compound	symmetry	case	lab value	theory	remark	result
scheelite WCaO4	-	-	-	HSE06	-	calculated E_g 5.74 eV
Al2Ti2PtRh2	R3m	superlattice with a 1 + 1 repeat	-	r²SCAN	-	formation energy per atom -0.99 eV per atom
NbS2H	R3m	-	-	SevenNet-0+D3(BJ) (machine-learned potential)	-	incompressibility 88 GPa
TaSe2	-	2D sheet	-	vdW-DF3-opt2	-	work function Φ 4.93 eV
Po2Bi2S	-	2D sheet	-	MS0	-	calculated E_g 0.60 eV
Cd2Ti4SiC	P2/m	1 + 1 superlattice	-	PBEsol	-	formation energy per atom -0.34 eV per atom
β-cristobalite SiO2	I-42d	-	SiO2 (P3221): volume 12.56 Å³/atom (298 K, diffraction)	rigid-ion Morse (force field)	doubtful	atomic volume 17.0 A^3/atom
cubic Laves phase Cr2Ti	-	-	a = 6.993 Å (C15)	r²SCAN	-	a 6.823 angstrom; mass density 6.351 g/cc; average nearest-neighbor distance ⟨d_NN⟩ 2.551 angstrom; average distance from Ti to its 16 nearest neighbors 2.860 angstrom
SrCaAg2P2	P-3m1	-	-	RPA@r2SCAN	-	formation energy per atom -0.81 eV per atom
Cu2SnIn	P-6m2	superlattice with a 1 + 1 repeat	-	optPBE-vdW	doubtful: it includes the strain energy of another functional's geometry	formation energy per atom 0.03 eV per atom
ordered Ta2Mo0.5W0.5Fe	P4/mmm	superlattice with a 1 + 1 repeat	-	PBEsol	doubtful	MAE per atom (> 0 for easy axis) 0.194 meV per atom; MAE per unit volume (positive for easy-axis anisotropy) 2.045 MJ/m³
CoMnSi	Pnma	-	ordered moment 2.6 μB (for Mn, 4.2 K, neutron diffraction)	LDA	-	near-Fermi-level density of states (DOS, window half-width ≈ 0.4 eV) 0.660 states/eV per atom; spin polarisation near the Fermi level -26.18 %; maximum spin magnetic moment on a single atom 3.012 μ_B
zinc-blende ZnS	F-43m	-	band gap 3.68 eV (zincblende, 300 K)	PBEsol	-	calculated E_g 2.09 eV
MnOF2	P4/mmm	-	-	r2SCAN+rVV10	doubtful: it includes the strain energy of another functional's geometry	formation energy per atom -2.22 eV per atom
SnGeS4	P2221	2 + 2 superlattice	-	MACE-MPA-0 (machine-learned potential)	-	atomic volume 27.3 A^3/atom
HfZr2AlN	Cmcm	-	-	HISS	-	atomic volume 17.0 A^3/atom
chalcopyrite GaCuSe2	-	-	hole mass 1.2 m_e	TASK	-	hole eff. mass (directional harmonic avg.) 0.356 m₀
AgAuCu4	Amm2	1 + 1 superlattice	-	HSE06	-	calculated E_g 0.00 eV
LiLuPdGe	F-43m	-	-	PBEsol	doubtful	static dielectric constant ε_0 27.1
CaGeN	P4/nmm	-	-	HSE06	-	elastic constant C33 287.2 GPa; elastic constant C44 56.30 GPa; ν_H 0.238; v_L (polycrystal) 6.092 km s⁻¹; v_t (polycrystal) 3.571 km s⁻¹; Debye characteristic temperature from elastic data 469.4 K
HP3-SiS2	-	-	-	PBEsol	-	incompressibility 27 GPa
ZrCeS4	P4/nmm	superlattice with a 2 + 2 repeat	-	MS-PBEl	-	formation energy per atom -1.50 eV per atom
ordered Mg0.25Cd0.25Zn0.25Hg0.25Se	Pmm2	superlattice with a 1 + 1 repeat	-	PBEsol	-	average electron effective mass 0.06 m₀
Ir5WTi3Ta3	Cmm2	superlattice with a 1 + 1 repeat	-	BEEF-vdW	-	near-Fermi-level density of states (DOS, window half-width ≈ 0.4 eV) 0.696 states/eV per atom